Crystal  Space group  System  Method  Result  experiment
tetragonal iron difluoride  I-42d  -  r²SCAN+U  density 3.45 g/cm³  FeF2 (rutile, P42/mnm): density 4.28 g/cm³
orthorhombic Al4ZnPt3Ba  Cmcm  -  DFT-PBEsol  density 8.76 g/cm³; states at Fermi level 0.42 per eV per atom  -
rhombohedral dinickel trioxide  R-3  -  r²SCAN+U  volume 9.1 Å³/atom  -
hexagonal indium manganite  P63cm  -  a learned potential, Reuss's bound at 300 K, on a structure that the potential relaxed and DFT didn't  Reuss bulk modulus at 300 K by a learned potential 183.1 GPa  -
orthorhombic Sm3B2N4  Immm  -  DFT-PBE  density 7.54 g/cm³; energy above competing phases 0 meV/atom; states at Fermi level 0.12 per eV per atom  -
hexagonal SnTi5S4  P-6m2  -  DFT-PBE  volume 15.9 Å³/atom  -
monoclinic LiSbS2  C2/m  nonmagnetic calculation  DFT (r2SCAN)  density 3.56 g/cm³; cohesive energy 3.29 eV/atom  -
orthorhombic Ag2Cs3O4  Cmcm  -  DFT (r2SCAN)  largest atomic moment 0.36 μB; magnetisation 0.00 T; lead of parallel spins over the best other order -12 meV per magnetic atom  -
Lu2SiO4S  P4/nmm  -  DFT-PBE  density 6.61 g/cm³; energy above competing phases 118 meV/atom; cohesive energy 6.43 eV/atom  -
Ni3Pb2S2  R-3m  -  r²SCAN+rVV10  volume 17.4 Å³/atom  volume 17.51 Å³/atom (diffraction)
Cs2Cd3Nb2S9  P1  -  G0W0 from r²SCAN, before the exciton  calculated band gap by G0W0, before the exciton 3.59 eV  -
orthorhombic Cd5Mg2Te2Se5  Imm2  -  hybrid DFT (HSE06)  calculated least direct gap 1.70 eV  -
cubic Al6Ga7U4  Im-3m  -  DFT-PBE  net magnetic moment 0.00 μB/atom  -
orthorhombic CoYB2  Pnma  nonmagnetic calculation  DFT (r2SCAN)  bulk modulus 170 GPa  -
monoclinic NaLiO4  C2  -  DFT (r2SCAN)  volume 11.4 Å³/atom  -
K3P7S19  P21  -  DD-r²SCANH  calculated band gap 3.50 eV  -
tetragonal In2AgLiTe4  P-42c  -  DFT (r2SCAN)  density 5.27 g/cm³; cohesive energy 2.86 eV/atom  -
trigonal AlIr3Fe2  P-3m1  -  DFT (r2SCAN)  volume 13.5 Å³/atom  -
hexagonal Ca3IrC3N3  P63/m  -  DFT (r2SCAN)  formation energy -0.75 eV/atom  -
CuInBr4  I-4  -  DFT-PBE  volume 36.7 Å³/atom  -
triclinic FeMg4O5  P-1  -  r²SCAN+U  net magnetic moment 0.00 μB/atom  -
cubic Sn13Mg3  Im-3m  -  DFT-PBE  shear modulus 6 GPa; Young's modulus 17 GPa  -
tetragonal NaLuW  I-4m2  -  hybrid DFT (HSE06)  calculated least direct gap 5.59 eV  -
orthorhombic BaTe2O7  Imma  -  DFT (r2SCAN)  volume 14.6 Å³/atom  -